{"compound": "cubic Mn(CN)₂", "space_group": "#215", "method": "r2SCAN+rVV10", "density ρ [g/cm³]": 1.60, "energy relative to the most stable decomposition products [meV per atom]": 425, "energy of cohesion [eV/atom]": 5.54}
{"compound": "β-TiFeH", "space_group": "#51", "system": "double counting: fixed, kelvin: 600", "method": "PBEsol+DMFT at 600 K with a fixed double counting, paramagnetic", "band gap of the paramagnetic state from DMFT [eV]": 0.0, "mass renormalisation factor within DMFT": 1.7, "DMFT Sommerfeld coefficient per mole of formula units [mJ/(mol K²)]": 9.5, "largest long-lived local moment along one axis in paramagnetic DMFT [Bohr magnetons]": 0.6, "max. local √⟨m_z²⟩ (DMFT) [Bohr magnetons]": 1.78}
{"compound": "monoclinic NaBeAlO₃", "space_group": "#9", "method": "DFT (r2SCAN)", "net magnetic moment μ [μ_B/atom]": 0.00}
{"compound": "tetragonal NaAcO₂", "space_group": "#141", "system": "ion: Na, by: vacancy, directions: 1", "method": "r2SCAN (on a learned potential's structures, which DFT didn't relax again where its forces were small, with any size correction from that potential's own relaxations)", "Na migration energy Em (vacancy mechanism) [eV]": 0.63}
{"compound": "Mn3O5", "space_group": "P-1", "method": "r2SCAN+U", "calculated bandgap energy [eV]": 0.00}
{"compound": "trigonal AlAsO₄", "space_group": "#152", "experimental value": "volume 13.63 Å³/atom (293 K, diffraction)", "method": "DFT (r2SCAN)", "volume per atom [Å³/atom]": 13.7}
{"compound": "rhombohedral BeGe₂Te", "space_group": "#160", "method": "hybrid DFT (HSE06)", "calculated bandgap energy [eV]": 0.72}
{"compound": "NaTl3", "space_group": "Pm-3m", "method": "DFT (r2SCAN)", "density ρ [g/cm³]": 9.44, "energy relative to the most stable decomposition products [meV per atom]": 8, "energy of cohesion [eV/atom]": 1.92, "density of states at the Fermi level [per eV per atom]": 0.56}
{"compound": "ThCr2Si2-type BaCu₂S₂", "experimental value": "BaCu2S2 (phase not stated): band gap 2.3 eV", "method": "hybrid DFT (HSE06)", "calculated bandgap energy [eV]": 1.44}
{"compound": "Li2Ba2OTe2", "space_group": "I4/mmm", "method": "r2SCAN+rVV10", "density ρ [g/cm³]": 4.81, "energy relative to the most stable decomposition products [meV per atom]": 203, "energy of cohesion [eV/atom]": 4.09}
{"compound": "tetragonal TlWCl₆", "space_group": "#131", "method": "r2SCAN+U+rVV10", "density ρ [g/cm³]": 4.33, "energy relative to the most stable decomposition products [meV per atom]": 26}
{"compound": "Cs2Co2O5", "space_group": "P-43m", "method": "r2SCAN+U", "maximum on-site magnetic moment [Bohr magnetons]": 2.81, "magnetic polarization J [T]": 0.00, "magnetic energy difference ΔE = E_other − EFM (lowest-energy other order) [meV per magnetic atom]": -286}